Formula & Space group & Case & Method & Remark & Result & lab value \\
\hline
Al$_2$PAs & #160 & neutral P$_{Al}$ (next to 1 As and 3 P), 28 atoms/cell & LDA & - & calculated widest DOS gap near the Fermi level E$_F$ 0.669 eV; calculated occupied-unoccupied gap 0.324 eV & - \\
(001) orthorhombic perovskite BaCeO$_3$ surface & #62 & 12.4 Å thick & r2SCAN & - & EA 3.03 eV & - \\
Zr$_2$TiPtSi$_4$ & #6 & - & r2SCAN & doubtful: the average over energy may be far from the value at the Fermi level itself, and can even change the other way & D(E) averaged from about 0.4 eV below to about 0.4 eV above E$_F$ 0.473 states/eV per atom & - \\
LiBGeO$_4$ & #82 & ε$_{biaxial}$ = -1.2%, strain plane (001) & r2SCAN & - & calculated widest DOS gap near the Fermi level E$_F$ 5.528 eV; calculated occupied-unoccupied gap 5.528 eV & - \\
W$_2$Mo$_2$S$_7$Se & #8 & P$_{S}$ (site 4 of 7), substitution level 1/14 & PBE & doubtful: it includes the strain energy of another functional's geometry & ΔE$_{sub}$ 1.73 eV & - \\
In & - & film, in (111) orientation,, thickness t ≈ 10 Å & r2SCAN & doubtful & D(E) averaged from about 0.2 eV below to about 0.2 eV above E$_F$ 0.377 states/eV per atom & - \\
half-Heusler ScPdSb & - & - & r2SCAN & - & average electron effective mass 0.81 m0 & - \\
diaspore (HAlO$_2$) & #62 & (010) facet, 5.7 Å thick & PBE & doubtful: it includes the strain energy of another functional's geometry & specific surface energy 1.42 J m⁻² & HAlO2 (boehmite, Cmcm): mean surface energy 0.5 J/m² (surface enthalpy) \\
ZB GaAs & - & - & PBE & - & lattice parameter a 5.746 Å; mass per unit volume 5.065 g/cm³; average nearest-neighbor distance 2.488 Å; average distance from As to its 4 nearest neighbors 2.488 Å & a = 5.65 Å (zincblende, 298 K), density 5.316 g/cm³ (zincblende, 300 K) \\
Bi$_4$O$_4$TeSe & #65 & - & PBEsol & - & mass per unit volume 9.618 g/cm³; average nearest-neighbor distance 2.526 Å; lattice parameter a 5.549 Å; b 12.41 Å; c 5.549 Å; average distance from Se to its 20 nearest neighbors 3.587 Å & - \\
BiSbTe$_3$ & #12 & 2D slab, number of layers: 2 & vdW-DF2 & - & IP 4.91 eV & - \\
monoclinic Hg₇SSeTe₅ & Cm & - & MACE-MPA-0+D3(BJ) (machine-learned potential) & - & mean atomic volume 33.1 Å3/atom & - \\
TiCoSi & Pnma & (010) surface, 5.5 Å film & PBEsol & - & work function Φ 4.55 eV & - \\
HfZr$_2$N$_3$ & #71 & - & PBEsol & - & mean atomic volume 11.6 Å3/atom & - \\
CuSe$_2$ & #58 & - & SevenNet-l3i5 (machine-learned potential) & - & mean atomic volume 19.9 Å3/atom & volume 20.40 Å³/atom (diffraction) \\
Ag$_5$Pb$_2$O$_6$ & #162 & In$_{Ag}$ (3-fold site), substitution level 1/10 & PBEsol & - & lattice parameter a 5.957 Å; c 6.444 Å; average distance from the dopant site to its 3 nearest neighbors 2.113 Å; relative change in volume per atom 1.697 % & - \\